[TASK] ThHf2N4 [Cmcm]: theoretical E_g^dir − E_g (TASK) = 0.48 eV
[r2SCAN] W4B3 [C2/m], (112) surface plane: WF = 4.61 eV
[r²SCAN+U] SrNi4O8 [R-3m]: theoretical bandgap = 0.52 eV
[r2SCAN] KBa2Mo2ReO12 [C2/c]: volume per atom = 16.8 Å3/atom
[r2SCAN] Sc8C4N [R-3m]: bulk modulus = 111 GPa
[r2SCAN] Zr2Ge3Te [Cmcm]: density = 6.92 g/cc, formation energy ΔE_cp relative to the most competing phases = -2 meV/atom, cohesive energy per atom = 4.98 eV atom⁻¹, electronic DOS g(E_F) = 0.23 per eV per atom
[r2SCAN] Ag2S [Cmcm]: volume per atom = 20.4 Å3/atom; vs measured: Ag2S (P21/c): volume 18.93 Å³/atom (diffraction)
[r2SCAN] Y(NH2)3 [R-3]: volume per atom = 9.8 Å3/atom